{"compound": "ordered Mg0.5Cd0.5GeAs2", "space_group": "I-4", "method": "PET-OMat-S (machine-learned potential)", "cell volume per atom [Å^3/atom]": 26}
{"compound": "spinel V2MgO4", "system": "(001) biaxial strain, ε = +2%", "method": "GGA-PBEsol", "remark": "not the ground state", "cell volume per atom [Å^3/atom]": 10, "experimental value": "unstrained V2MgO4 (Fd-3m): volume 10.66 Å³/atom (diffraction)"}
{"compound": "ordered In0.25Al0.75P0.5As0.5", "space_group": "R3m", "system": "(0001) biaxial strain, ε = +2%", "method": "r2SCAN-L", "cell volume per atom [Å^3/atom]": 24}
{"compound": "In2BC2", "space_group": "I4/mmm", "method": "optB88-vdW", "cell volume per atom [Å^3/atom]": 14}
{"compound": "SnZnAg2S4", "space_group": "I-42m", "method": "PET-OMAD-S+D3(BJ) (machine-learned potential)", "cell volume per atom [Å^3/atom]": 22}
{"compound": "NiPt2Fe", "space_group": "P4/mmm", "system": "uniaxially strained by -1.5% along [001]", "method": "MACE-MPA-0 (machine-learned potential)", "cell volume per atom [Å^3/atom]": 14}
{"compound": "OsK2O2Br2Cl2", "space_group": "Fmmm", "method": "MS0", "cell volume per atom [Å^3/atom]": 26}
{"compound": "C49 ZrSi2", "system": "(001) biaxial strain, ε = -1%", "method": "HSE", "cell volume per atom [Å^3/atom]": 16, "experimental value": "unstrained ZrSi2 (Cmcm): volume 16.79 Å³/atom (diffraction)"}
{"compound": "TiTe2", "space_group": "R3m", "method": "LDA", "cell volume per atom [Å^3/atom]": 25, "experimental value": "TiTe2 (P-3m1): volume 26.76 Å³/atom (diffraction)"}
{"compound": "ordered MgHf0.5Ti0.5O3", "space_group": "R3", "system": "uniaxially strained by +1.5% along [0001]", "method": "SevenNet-0 (machine-learned potential)", "cell volume per atom [Å^3/atom]": 11}
{"compound": "TaNb6VSe4", "space_group": "I4mm", "method": "rVV10", "cell volume per atom [Å^3/atom]": 19}
{"compound": "paramontroseite VO2", "system": "(010) biaxial strain, ε = -2.4%", "method": "r²SCAN", "cell volume per atom [Å^3/atom]": 10, "experimental value": "unstrained VO2 (Pnma): volume 11.21 Å³/atom (diffraction)"}
{"compound": "ordered Hg0.75Zn0.25S0.5Te0.5", "space_group": "Pmm2", "method": "OFR2", "cell volume per atom [Å^3/atom]": 28}
{"compound": "ordered Sn0.25Ge1.75Pb", "space_group": "P3m1", "method": "WC", "cell volume per atom [Å^3/atom]": 30}
{"compound": "InNa5O4", "space_group": "P2/m", "method": "GGA-PBEsol", "cell volume per atom [Å^3/atom]": 13}
{"compound": "ordered In0.5Ga0.5N", "space_group": "P3m1", "system": "uniaxially strained by -1% along [0001]", "method": "r²SCAN", "cell volume per atom [Å^3/atom]": 13}